| crystal | symmetry | system | theory | remark | result | observed |
|---|---|---|---|---|---|---|
| Y3O | P6322 | neutral N interstitial, 24-atom cell | MS-B86bl | - | density of states within about 0.4 eV of the Fermi level 1.080 states/eV per atom | - |
| Ag1 Au1 Mg1 Pt1 | P2/m | - | PBEsol | doubtful | density of states within about 0.4 eV of the Fermi level 0.359 states/eV per atom | - |
| Al1 In3 N4(11-20) surface | R-3m | 4.8 Å film | r2SCAN+rVV10 | - | work function 4.61 eV | - |
| Cd1 Hg2 Se3(010) surface | Cc | 19.5 Å film | HISS | - | calculated smallest direct gap 1.185 eV | - |
| Al3 Ti1 | I4/mmm | Re substituting for Ti (site 1 of 2), 25% Re | r2SCAN | - | lattice constant a 3.861 Å; lattice constant c 32.86 Å; mean distance from the doped site to its 12 nearest neighbours 2.729 Å; change in volume per atom -1.707 % | - |
| Br6 Cd1 Mn2 | - | two-dimensional crystal | HSE06 | - | ionization potential 7.47 eV | - |
| RuB2 | Pmmn | Ti substituting for Ru, 1 in 8 | PBEsol | - | density of states within about 0.4 eV of the Fermi level 0.238 states/eV per atom | - |
| KN2O2SF5 | P21/m | P substituting for N (2-fold site), 1 in 8 | BEEF-vdW | - | substitution energy -0.46 eV | - |
| MgZr3Sc3Sn | Pm | - | rSCAN | - | density of states within about 0.4 eV of the Fermi level 1.186 states/eV per atom | - |
| Co1 Cu2 Ru1 Ti4 | P4mm | - | r2SCAN | - | density of states within about 0.4 eV of the Fermi level 0.780 states/eV per atom; spin polarisation near the Fermi level -5.02 %; largest spin moment on one atom 1.835 μB | - |
| Mg1 S4 Zn3 | P-43m | - | HSE06 | - | calculated widest gap near the Fermi level 3.509 eV; calculated gap between filled and empty levels 3.509 eV | Zn0.75Mg0.25S (alloy, P63mc): band gap 3.95 eV (film, 300 K, optical transmission) |
| Al1 Ge2 La1 Ti1 | I-4m2 | neutral Ti vacancy defect, 25-atom cell, from the pure elements | r2SCAN | - | defect formation energy 1.17 eV | - |
| PtCuAl | F-43m | (110) surface, 10.2 Å film | optB88-vdW | doubtful: it includes the strain energy of another functional's geometry | surface energy 1.35 J/m² | - |
| Ag1 Mg1 Pt1 Zr1(110) surface | F-43m | 7.0 Å film | HSE12s | - | calculated band gap 0.00 eV | - |
| Al3 In2 Sb5(100) surface | I-4m2 | 8.9 Å film | PBEsol | - | ionization potential 4.73 eV | - |
| Al4 Co1 Ir2 | R-3m | neutral Al vacancy defect (11-fold site), 28-atom cell, from the pure elements | PBEsol | - | defect formation energy 3.74 eV | - |
| PbMn2Cl6 | P-31m | (11-20) surface, 6.4 Å film | PBEsol+DMFT | - | largest lasting moment of a d shell in the paramagnet 4.862 μB; largest instantaneous moment of a d shell 4.875 μB | - |
| Al7 Ni1 | Fm-3m | - | HSE06 | doubtful | density of states within about 0.4 eV of the Fermi level 0.384 states/eV per atom | - |
| HfTaSe | P4/nmm | - | r2SCAN+SOC | - | calculated band gap 0.00 eV | - |
| Br3 In1 | C2/m | two-dimensional crystal, 1 layer | HSE06+D3 | - | calculated smallest direct gap 4.287 eV | - |
| Co4 Hf5 Zr1 | P4/mmm | - | PET-OMat-S (machine-learned potential) | - | elastic constant C44 54.32 GPa; Poisson's ratio (Hill average) 0.328; longitudinal speed of sound in a polycrystal 4.161 km/s; transverse speed of sound in a polycrystal 2.107 km/s; elastic Debye temperature 273.2 K | - |
| Ag1 F4 La1(101) surface | P4/mmm | 13.2 Å film | HSE06 | - | electron affinity 2.70 eV | - |
| A15 Ta3Au | - | Ir substituting for Au, 1 in 8 | HSE12s | - | density of states within about 0.4 eV of the Fermi level 0.867 states/eV per atom | - |
| Al7 As8 In1 | R3m | Ga substituting for Al (site 2 of 7), 1 in 21 | HSE06 | - | calculated widest gap near the Fermi level 1.588 eV; calculated gap between filled and empty levels 1.588 eV | - |